Simulation summary

Crystal	Symmetry	System	experiment	Method	Remark	Result
InLa3O3	C2/m	neutral O vacancy (site 3 of 3), 28-atom supercell	-	DFT-HSE06	doubtful	density of electronic states g(E) within roughly 0.4 eV on either side of the Fermi level 0.203 states/eV per atom
AgBaBiSe3	P21/m	-	-	DFT-PBEsol	-	calculated lowest direct band-gap energy E_dir 0.892 eV
MoPt2(110) slab	Immm	6.8 Å thick	-	r²SCAN+SOC	-	electron work function 5.18 eV
SSb2SeTe	Cm	isolated sheet, 1-layer slab	-	SCAN+rVV10	-	calculated lowest direct band-gap energy E_dir 0.900 eV
LSO (Lu2SiO5)	P21/c	-	Lu2SiO5 (C2/c): optical gap = 6.6 eV (8 K)	mTASK	-	calculated width of the largest electronic gap close to EF 7.234 eV; calculated HOMO-LUMO gap 7.234 eV
AgLa2NiZn(001) slab	P21/m	20.7 Å thick	-	r²SCAN+rVV10	-	surface energy 0.92 J m⁻²
CaCdHP	P63mc	-	-	r²SCAN+D3(BJ)-ATM	-	calculated width of the largest electronic gap close to EF 1.451 eV; calculated HOMO-LUMO gap 1.451 eV
Al7GeTi8	Immm	closely spaced dopants	-	DFT-HSE06	doubtful: it includes the strain energy of another functional's geometry	binding energy Eb of the defect pair (negative for attraction) 0.055 eV
La2Sc2In2O	I4/mmm	neutral O vacancy, 35-atom cell	-	DFT-r2SCAN	-	average outward displacement of the defect's nearest neighbors 0.106 angstrom; maximum atomic displacement in the host lattice 0.119 angstrom
magnesium hafnate (MgHfO3)	R-3	(10-11) slab, 4.4 Å thick	-	DFT (LDA)	-	ionization energy 5.83 eV
MgS	P63mc	(10-10) surface, 6.9 Å film	-	DFT-r2SCAN	-	electron affinity 3.54 eV
Ca2Cu3O5	Cmmm	Y substitutional on Ca, site fraction 1/8	-	DFT-PBEsol	-	substitution energy E_sub -2.05 eV